First-principles data

KN3 in R-3m | DFT (r2SCAN) | heat of formation: -0.17 eV atom⁻¹; vs observed: KN3 (I4/mcm): formation enthalpy = -0.33 kcal/mol
Li$_2$GeTeO$_6$ in R3 | DFT (r2SCAN) | modulus of rigidity: 121 GPa | Young's modulus: 292 GPa
Cs4AuSbCl10 in Cmmm | r2SCAN+rVV10 | volume: 33.9 Å^3/atom
Ba$_2$PbI$_3$F$_3$ in P4/nmm | hybrid DFT (HSE06) | calculated band gap: 2.94 eV
K$_3$Ru$_4$P$_4$ in I4/mmm | DFT (r2SCAN) | heat of formation: -0.70 eV atom⁻¹
ZrNBr in R-3m | r2SCAN+rVV10 | crystallographic density D$_x$: 5.47 g cm⁻³ | energy relative to the most stable decomposition products: -189 meV/atom | E$_{coh}$: 6.03 eV atom⁻¹
LiUN2 in I41/amd | DFT (r2SCAN) | crystallographic density D$_x$: 8.47 g cm⁻³ | E$_{coh}$: 5.58 eV atom⁻¹
strontium digermanide (SrGe$_2$) in P6/mmm | DFT (r2SCAN) | volume: 25.7 Å^3/atom; vs observed: SrGe2 (P-3m1): volume = 25.11 Å³/atom (diffraction)
delafossite silver nickelate in R$\bar{3}$m | DFT (r2SCAN) | crystallographic density D$_x$: 7.29 g cm⁻³ | E$_{coh}$: 4.11 eV atom⁻¹
Ni$_2$PdBr$_6$ in P$\bar{3}$m1 | r2SCAN+rVV10 | crystallographic density D$_x$: 5.43 g cm⁻³ | energy relative to the most stable decomposition products: 27 meV/atom | E$_{coh}$: 3.14 eV atom⁻¹
YNiSn in P$\bar{6}$2m | DFT (r2SCAN) | crystallographic density D$_x$: 7.43 g cm⁻³ | energy relative to the most stable decomposition products: 25 meV/atom | E$_{coh}$: 4.69 eV atom⁻¹ | Fermi-level density of states: 0.36 per eV per atom
sodium tetrafluoroborate (NaBF$_4$) in Pmn2$_1$ | DFT (r2SCAN) | bulk modulus B: 24 GPa